Simulation summary

vacancy-ordered double perovskite Cs2TeCl6 (Fm-3m) | LC-ωPBE | cell volume per atom: 33.4 Å3/atom; vs observed: volume = 31.69 Å³/atom (diffraction)
TlCsTeSe2 (C2/m) | r2SCAN+rVV10 | cell volume per atom: 35.2 Å3/atom